Simulation summary

* GaYO₃ [C2/m], (001) surface plane, 12.0 Å film: DFT (PBEsol) calculated VBM–CBM gap 1.85 eV
* ordered Sc₀.₆Ga₀.₄N [C2/m]: DFT (PBEsol) calculated VBM–CBM gap 0.73 eV
* InAg [P6̄m2]: DFT (PBE) calculated VBM–CBM gap 0.00 eV
* ordered In₀.₅Al₀.₅Sb [P3m1], (112̄0) surface plane, 8.9 Å film: HSE06@PBE calculated VBM–CBM gap 1.50 eV
* monoclinic InSe [C2/m], freestanding sheet, 1 layer: PBE+D3 calculated VBM–CBM gap 1.71 eV; vs experimental value: InSe (rhombohedral gamma, R3m): band gap = 1.34 eV (few layers, 12 nm, photoluminescence)
* HfLi₂F₆ [P3̄1m], (112̄0) surface plane, 10.1 Å film: HSE06@PBE calculated VBM–CBM gap 7.04 eV
* LiGeSi [R3m], (112̄0) surface plane, 9.7 Å film: RPBE+D3 calculated VBM–CBM gap 0.00 eV
* ordered Ga₀.₅Al₀.₅N [R3m], (112̄0) surface plane, 7.8 Å film: PBE+D4 calculated VBM–CBM gap 1.95 eV
* orthorhombic tridymite (SiO₂) [C222₁], (110) surface plane, 13.1 Å film: DFT (PBE) calculated VBM–CBM gap 1.73 eV; vs experimental value: bulk SiO2 (quartz, P3121): band gap = 9.0 eV (approximate)
* ordered BeSe₀.₅S₀.₅ [P4̄m2]: HSE06 hybrid DFT calculated VBM–CBM gap 3.43 eV
* NaCl-type NaI, (110) surface plane, 11.3 Å film: PBE+D3(BJ) calculated VBM–CBM gap 3.20 eV; vs experimental value: bulk NaI (Fm-3m): band gap = 5.9 eV (at an uncertain temperature)
* InSb₃Se₃Te₃ [Pm], freestanding sheet, 1 layer: r²SCAN+rVV10 calculated VBM–CBM gap 0.58 eV